Simulation summary

When the Ge_Al defect (next to 1 As and 3 P) in Ga₅Al₂P₄As₃ (#160) (1 in 6) is calculated with GGA-PBEsol, the calculated maximum gap around the Fermi energy is 0.681 eV and the calculated HOMO-LUMO gap is 0.000 eV.

When the Se_Te defect (site 4 of 4) in ordered Hg₀.₂₅Zn₀.₇₅Te (#1) (1 in 16) is calculated with HSE, the calculated maximum gap around the Fermi energy is 1.369 eV and the calculated HOMO-LUMO gap is 1.369 eV.

We ran RS-DDH on monoclinic ZrO₂ (#14) and found that its calculated maximum gap around the Fermi energy is 5.528 eV and its calculated HOMO-LUMO gap is 5.528 eV. When ZrO2 (P21/c) is measured, the band gap is 5.5 eV.

We ran HSE on Mg₆VZnO₈ (#123) and found that its calculated maximum gap around the Fermi energy is 1.692 eV, its calculated HOMO-LUMO gap is 1.692 eV and its largest atomic spin magnetic moment is 2.382 μB.

We ran HISS on the P_O defect (site 2 of 2) in orthorhombic LaGaO₃ (1 in 24) (remark: doubtful: the cell isn't fully relaxed) and found that its calculated maximum gap around the Fermi energy is 2.154 eV, its calculated HOMO-LUMO gap is 2.154 eV, its cell spin magnetic moment is 1 μB and its largest atomic spin magnetic moment is 0.426 μB. In the lab, undoped LaGaO3 (orthorhombic perovskite, Pnma) shows a band gap of 4.4 eV.

When Be substituting for Sn in rutile SnO2 (P42/mnm) (1 in 8) is calculated with r²SCAN+rVV10, the calculated maximum gap around the Fermi energy is 2.170 eV and the calculated HOMO-LUMO gap is 0.000 eV. When SnO2 (P42/mnm) is measured, the band gap is 3.6 eV (n-type).

When the P_Te defect (site 2 of 2) in LaYCu₂O₂Te₂ (#99) (1 in 8) is calculated with HSE, the calculated maximum gap around the Fermi energy is 1.850 eV and the calculated HOMO-LUMO gap is 0.000 eV.

We ran DFT-LDA on Mg5ZnO6 (P4/mmm) and found that its calculated maximum gap around the Fermi energy is 2.807 eV and its calculated HOMO-LUMO gap is 2.807 eV.

We ran PBEsol+D3(BJ) on the Cd_Cu defect in CuCNS (#186) (1 in 8) and found that its calculated maximum gap around the Fermi energy is 1.096 eV and its calculated HOMO-LUMO gap is 0.000 eV. As measured, undoped CuCNS (P63mc) has a band gap of 3.6 eV.

When the V_O× defect (next to 4 Cd and 2 Mg) in ordered Mg₀.₅Cd₀.₅O (#59) (32-atom cell) is calculated with r²SCANh, the calculated maximum gap around the Fermi energy is 2.326 eV and the calculated HOMO-LUMO gap is 2.326 eV.

We ran HSE on the V_Se× defect (site 4 of 4) in Mg₃Cd₃S₂Se₄ (#8) (36-atom cell) and found that its calculated maximum gap around the Fermi energy is 2.373 eV and its calculated HOMO-LUMO gap is 2.373 eV.

When AuSbS₂ (#2) is calculated with r²SCAN+D3(BJ)-ATM, the calculated maximum gap around the Fermi energy is 1.338 eV and the calculated HOMO-LUMO gap is 1.338 eV.